Computed values

crystal & symmetry & case & method & remark & result & experiment \\
\hline
cubic HfO$_2$ & No. 225 & - & PBE & - & E − E(Pca21) 57.09 meV per atom & - \\
GaBSb$_2$ & No. 156 & - & PBE & without LO-TO splitting & ω$_{max}$(Γ) 529 cm^-1 & - \\
Ni & Fm-3m & -0.5% biaxial strain in the (111) plane & PBE & - & average volume per atom 11.0 Å³/atom & unstrained Ni (Fm-3m): volume = 10.94 Å³/atom (293 K, diffraction) \\
VPtSSe$_3$ & No. 156 & - & PBE+D3(BJ) & - & DOS within ~0.2 eV of E$_F$ 0.461 states/eV per atom; spin polarization ratio near the Fermi energy 76.57 %; highest spin magnetic moment among all atomic sites 1.391 Bohr magnetons & - \\
ZrSnS$_2$Se$_2$ & No. 5 & uniaxial strain ε = +1.5% along [010] & PBEsol & doubtful: it relaxed to a cell whose proportions differ from the given one's by over 8% & average volume per atom 29.2 Å³/atom & - \\
SnSiO$_4$ & No. 65 & under biaxial strain of +0.5% in the (010) plane & PBEsol & - & lowest zone-center optical phonon frequency (negative if imaginary) 144.7 cm^-1; average high-frequency dielectric constant 4.128; long-wavelength refractive index n$_∞$ averaged over polarisation directions 2.032 & - \\
Rb$_5$CuSe$_3$ & No. 189 & under biaxial strain of +2% in the (11-20) plane & PBEsol & - & calculated smallest direct gap 0.360 eV & - \\
SnTiO$_2$Se & No. 25 & - & PBEsol & doubtful: it includes the strain energy of another functional's geometry & ΔH$_f$ -1.66 eV atom⁻¹ & - \\
BaSrNb2O6 & P4/mmm & at 20 GPa & LDA & - & DOS within ~0.2 eV of E$_F$ 0.224 states/eV per atom & - \\
ScLuSi$_2$O$_7$ & No. 5 & - & PBE & - & hole effective mass (harmonic mean over directions) 3.123 m₀ & - \\
Ag$_2$I$_3$ & No. 167 & - & PBE & - & average volume per atom 32.9 Å³/atom & - \\
CGe4Si7 & Cm & - & PBEsol & - & B$_0$ 92 GPa & - \\
RhCo & No. 187 & under biaxial strain of +1% in the (0001) plane & PBE & - & magnetization M 1.29 μB/atom & - \\
RuOCl$_2$ & - & ultrathin sheet, biaxial in-plane strain ε = +2% & WC & - & DOS within ~0.2 eV of E$_F$ 0.287 states/eV per atom & - \\
HfZrO$_4$ & No. 115 & under biaxial strain of +1.5% in the (001) plane & PBEsol & - & strain energy per atom 8.449 meV per atom; mean in-plane stress (negative in compression) 8.455 GPa & - \\
Ga$_2$SeS & - & ultrathin sheet & HSE06@PBE & doubtful & VBM depth below vacuum 6.39 eV & - \\
Si$_4$C$_3$Ge & No. 38 & uniaxial strain ε = +0.8% along [010] & LAK & - & DOS within ~0.2 eV of E$_F$ 0.090 states/eV per atom & - \\
Mg$_2$SnGeN$_4$ & No. 7 & - & PBE & - & hole effective mass (harmonic mean over directions) 0.523 m₀ & - \\
wurtzite ZnO & - & under biaxial strain of -3% in the (0001) plane & WC & without LO-TO splitting & ω$_{max}$(Γ) 577 cm^-1 & unstrained ZnO (P63mc): highest zone-centre phonon = 551.7 cm⁻¹ (single crystal, 10 K, inelastic neutron scattering) \\
Ga$_5$P$_2$As$_3$ & No. 44 & uniaxial strain ε = +1% along [010] & HSE06@PBE & - & calculated smallest direct gap 1.735 eV & unstrained GaAs0.6P0.4 (alloy, F-43m): band gap = 1.91 eV (300 K) \\
PdPt$_3$S$_3$Te & No. 6 & - & PBEsol & doubtful: the gap is so narrow that the bands may be crossed or inverted & calculated smallest direct gap 0.061 eV & - \\
TiHf$_2$S$_3$Se$_3$ & No. 156 & - & SevenNet-0 (machine-learned potential) & doubtful: it includes the strain energy of another functional's geometry & ΔH$_f$ -1.36 eV atom⁻¹ & - \\
ScYN2 & I41/amd & - & PBE & - & average volume per atom 13.2 Å³/atom & - \\
alpha-WP$_2$ & - & uniaxial strain ε = +3% along [001] & PBE & - & calculated energy band gap 0.00 eV & unstrained WP2 (Cmc21): band gap = 0 eV (a metal, no gap) \\
orthorhombic perovskite BaTiO$_3$ & - & under biaxial strain of -1% in the (100) plane & PBEsol & - & strain energy per atom 1.721 meV per atom; mean in-plane stress (negative in compression) -1.986 GPa & - \\
TaNbO$_5$ & No. 63 & - & PBEsol & - & ΔH$_f$ -2.64 eV atom⁻¹ & - \\
ScGa$_2$BP$_4$ & No. 6 & P = 4 GPa & PBE0 & - & calculated energy band gap 2.08 eV & - \\
Ga$_3$AsSb$_2$ & No. 156 & - & PET-OMAD-S+D3(BJ) (machine-learned potential) & - & average volume per atom 25.6 Å³/atom & - \\
Pt$_4$SeS$_7$ & - & ultrathin sheet, biaxial in-plane strain ε = +1% & GFN1-xTB (tight binding) & - & hole effective mass (harmonic mean over directions) 1.728 m₀; strain energy per atom 1.823 meV per atom; mean in-plane stress (σ$_{xx}$ + σ$_{yy}$)/2 (negative in compression) 0.758 N/m & - \\
GeSi5C5Sn & R3 & +1% biaxial strain in the (0001) plane & MS2 & - & average volume per atom 12.8 Å³/atom & - \\
TiHfCN & No. 160 & uniaxial strain ε = -1.5% along [0001] & PET-OMAD-S (machine-learned potential) & - & strain energy per atom 2.851 meV per atom; uniaxial normal stress (compression negative) -5.668 GPa & - \\
A7 Sb & - & uniaxial strain ε = +2% along [11-20] & PBE & - & lowest zone-center optical phonon frequency (negative if imaginary) 97.43 cm^-1 & - \\